First-principles data

TaW4ZrN6 (space group P-6m2); DFT (PBEsol); DOS near EF (about ±0.4 eV): 0.406 states/eV per atom
SrCu2SiSe4 (space group I222); HSE06 hybrid DFT; calculated Eg: 1.32 eV
β-magnesium pyrovanadate; SevenNet-0 (machine-learned potential); average volume per atom: 12.7 Å³ per atom [experiment: volume 12.13 Å³/atom (diffraction)]
Mn2CrSi (space group I4/mmm); DFT-LDA (remark: doubtful); orbital moment of the most magnetic element: 0.005 Bohr magnetons; Poisson's ratio νH in the Hill approximation: 0.387; polycrystalline P-wave velocity: 6.735 km s⁻¹; transverse sound velocity vt of the polycrystalline aggregate: 2.893 km s⁻¹; Debye temperature from elastic constants: 443.4 K
Zr6AuZn (space group Pm-3); PET-OMat-S (machine-learned potential); polycrystalline P-wave velocity: 4.641 km s⁻¹; transverse sound velocity vt of the polycrystalline aggregate: 2.546 km s⁻¹; Debye temperature from elastic constants: 306.3 K
BiAsTe (space group Pnma); r2SCAN meta-GGA (remark: doubtful); orientationally averaged effective hole mass (harmonic average): 0.205 m_0
Rh2Pd (space group P-3m1); PBEsol+SOC; DOS near EF (about ±0.2 eV): 1.623 states/eV per atom
N-niobia, under biaxial strain of -2.4% in the (001) plane; DFT (PBEsol) (remark: doubtful: the cell isn't fully relaxed); average volume per atom: 13.5 Å³ per atom [experiment: unstrained Nb2O5 (C2/c): volume 11.91 Å³/atom (diffraction)]
zinc silicate-V, (001) in-plane biaxial strain of +3%, no out-of-plane cell relaxation; DFT (PBEsol); strain energy: 21.68 meV per atom; average in-plane stress (tensile positive): 10.96 GPa
In2AlAs3 (space group P-3m1); r2SCAN meta-GGA; enthalpy of formation: -0.19 eV atom⁻¹
Li2PtH6 (lithium hexahydridoplatinate(IV)) (space group Fm-3m), uniaxial strain ∥ [110]: +2%, transverse dimensions constant; HSE06 hybrid DFT; calculated Eg: 3.88 eV
Mg4Au3Al (space group R-3m); r2SCAN meta-GGA; D_calc: 8.387 g/cm^3; average nearest-neighbor distance: 2.770 Å; a: 4.629 Å; length of lattice vector c: 22.89 Å; mean distance d_avg of the 14 nearest atoms from the Al site: 3.011 Å
Fr2TeCl6 (space group Fm-3m); MGGAC; strong-absorption edge at α = 10 × 10⁴ cm⁻¹: 3.538 eV; reflectivity R(λ = 589 nm): 10.27 %; refractive index at a wavelength of 589 nm: 1.943; absorption index k at 589 nm: 0.000; refractive index at a wavelength of 193 nm: 1.863; absorption index k at 193 nm: 1.735
MoSe2 (molybdenum diselenide) (space group C2/m), under biaxial strain of +0.75% in the (100) plane; r2SCAN+rVV10; longest Mo bond length in the first coordination shell: 2.817 Å; lattice strain Δd/d0 of the (100) planes: -1.076 %
Y5P (space group R-3m); r2SCAN meta-GGA; B0: 43 GPa
ordered In0.5Al0.5Sb (space group R3m); HSE06 hybrid DFT; calculated Eg: 0.97 eV